Simulation summary

When V3Re4Si (Pmmm) is calculated with MACE-MPA-0 (machine-learned potential), the atomic volume is 13.8 Å³ per atom.
When KNb3O9Rb2 (P3m1) is calculated with DFT-r2SCAN, the median optical excitation energy is 6.843 eV.
When AlCd3Pd4 (I4/mmm) is calculated with DFT-PBEsol, the atomic volume is 15.9 Å³ per atom.
When Bi2SbSc6Se3 (C2/m) is calculated with N12 (remark: doubtful: it includes the strain energy of another functional's geometry), the formation energy is -1.05 eV atom⁻¹.
We ran DFT-r2SCAN on HfTa (Pm-3m) and found that its DOS near EF (about ±0.2 eV) is 1.819 states/eV per atom and its average band velocity magnitude at EF is 4.304 10⁵ m/s.
When ordered Mo0.5W0.5Pt2 (C2/m) (+1.6% isotropic strain within the (100) plane) is calculated with EAM (force field), the atomic volume is 16.0 Å³ per atom.
We ran DFT-HSE06 on Co5Cu (Cmmm) (ε_biax = +2.25% in the (100) plane, all other strains zero) and found that its magnetic moment per atom is 1.62 μB/atom.
We ran PET-OMAD-S (machine-learned potential) on tantalum digermanide (Pnma) and found that its atomic volume is 16.6 Å³ per atom. In experiments on TaGe2 (P6222), the volume is 15.79 Å³/atom (diffraction).
We ran WC on GeMn3 (Pm-3m) (-1.5% [001] uniaxial strain) and found that its magnetic moment per atom is 1.25 μB/atom. As measured, unstrained GeMn3 (D0_22, I4/mmm) has a saturation moment per atom of 0.23 μB (298 K, composition Mn3.4Ge).
We ran SCAN+rVV10 on LiNbSe3 (R-3) and found that its computed bandgap is 0.74 eV.
When Mg2HgSSe2 (Cmc21) is calculated with DFT-HSE06, the formation energy is -1.05 eV atom⁻¹.
When Cd3MnTe4 (R3m) is calculated with DFT-r2SCAN, the computed bandgap is 0.99 eV.
We ran MN15 on LuO6TaTi (P-31c) and found that its computed direct gap Eg,dir is 6.937 eV.
When carbon ditelluride (P4_2/mnm) is calculated with r2SCAN+D3(BJ) (remark: without LO-TO splitting), the highest phonon wavenumber at q = 0 (without LO–TO splitting) is 1123 cm^-1.
When YSc2Al2N5 (R3m) is calculated with DFT-r2SCAN, the me* is 0.33 mₑ.
When Ag2O4Sc (I4_1/a) (-1.5% [001] uniaxial strain) is calculated with DFT-PBEsol, the E(ε) − E(0) is 1.700 meV per atom and the uniaxial stress σ (positive in tension) is -3.156 GPa.